Simulation summary

compound & symmetry & case & measured & theory & remark & result \\
\hline
Zn3CaSeTe3 & R3m, rhombohedral & at 2 gigapascals & - & r2SCAN meta-GGA & - & change in cell volume -4.050 % \\
AlCdCuS3 & Cm, monoclinic & - & - & GGA-PBEsol & - & ΘD (elastic) 316.0 K \\
RhLaF6 & R-3, rhombohedral & - & - & GGA-PBEsol & doubtful & electron band mass 1.59 m_e \\
Zr2Se & P6_3/mmc, hexagonal & +1.5% biaxial strain in (11-20), no Poisson relaxation & - & r2SCAN meta-GGA & - & mean nearest-neighbor separation 2.804 angstrom; min. Zr–1NN distance 2.804 angstrom; longest Zr bond length in the first coordination shell 2.811 angstrom \\
monoclinic BaBiO3 & C2/m & +2% biaxial strain in the (001) plane & unstrained BaBiO3 (C2/m): volume 16.51 Å³/atom (diffraction) & GGA-PBEsol & - & atomic volume 16.7 Å³ per atom \\
AlGa2BN4 & P-42m, tetragonal & - & - & HSE06 hybrid DFT & - & atomic volume 9.5 Å³ per atom \\
AgTlSe & P4/nmm, tetragonal & - & - & GGA-PBEsol & doubtful & static k value 39.7 \\
ordered InP0.8Sb0.2 & R3m, rhombohedral & - & - & rev-vdW-DF2 & doubtful: it includes the strain energy of another functional's geometry & ΔEf -0.13 eV atom⁻¹ \\